## Cs2H2SSe [Pm]
DD-r²SCANH results
calculated VBM–CBM gap: 5.54 eV

## Ga3AlPAs3 [Pmm2]
HSE06 results
calculated VBM–CBM gap: 1.90 eV

## TiO₂ [P2₁/c]
DD-r²SCANH results
calculated minimum direct band gap: 6.936 eV
experiment: TiO2 (anatase, I41/amd): smallest direct gap 3.98 eV (experiment quoted from earlier work)

## NbRh2Al3 [P4/mmm]
LDA results
elastic stiffness coefficient c33: 261.7 GPa
elastic stiffness coefficient c44: 126.7 GPa
ν_VRH: 0.291
polycrystalline longitudinal sound velocity: 6.558 km/s
transverse wave speed cT in a polycrystalline solid: 3.560 km/s
ΘD (elastic): 490.8 K

## Rb₂ZrCl₆ [R-3], (11-20) biaxial strain, ε∥ = +3.6%, ε⊥ = 0
HSE06+D3(BJ) results
remark: doubtful: a control may not isolate what it is meant to, or may not be quite as described
calculated minimum direct band gap: 4.917 eV
strain energy per atom: 7.705 meV atom⁻¹
average in-plane stress (tensile positive): 1.096 GPa

## TiRhPdAg [Pmmm]
optPBE-vdW results
min. optical phonon freq. at Γ (imag. as negative): 79.39 cm⁻¹

## alpha-SnS [Pnma], -2% biaxial strain in the (100) plane
r²SCAN results
remark: without LO-TO splitting
highest optical phonon frequency at Γ: 291 cm⁻¹

## Cs₂PbClI₂Br₃ [Fmm2]
r²SCAN results
formation energy per atom: -1.37 eV per atom

## Ta₂Rh₂In [I4/mmm]
PBEsol results
incompressibility: 185 GPa

## MgGa4 [I4/m]
LDA results
volume: 17.7 Å³/atom

## SrIr2As2 [I4/mmm]
HSE06 results
remark: without LO-TO splitting
highest optical phonon frequency at Γ: 273 cm⁻¹

## NbO [Pm-3m], -1% uniaxial strain along [111]
LAK results
N(E) within ~0.2 eV of EF: 0.331 states/eV per atom
strain energy per atom: 1.302 meV atom⁻¹
applied uniaxial stress (σ > 0 for tension): -2.964 GPa

## Sn₂C [I-4m2]
PET-MAD-S 1.6 (machine-learned potential) results
volume: 21.6 Å³/atom

## LiVCoAl [F-43m]
PBEsol results
remark: doubtful: the gap is so narrow that the bands may be inverted
hole eff. mass (directional harmonic avg.): 0.377 m_0

## CsNaZnS₂ [C2/c]
HSE06 results
min. optical phonon freq. at Γ (imag. as negative): 31.72 cm⁻¹

## β-V₂O₅, +2.4% isotropic strain within the (001) plane
optB88-vdW results
volume: 11.8 Å³/atom
experiment: unstrained V2O5 (Pmmn): volume 12.91 Å³/atom (diffraction)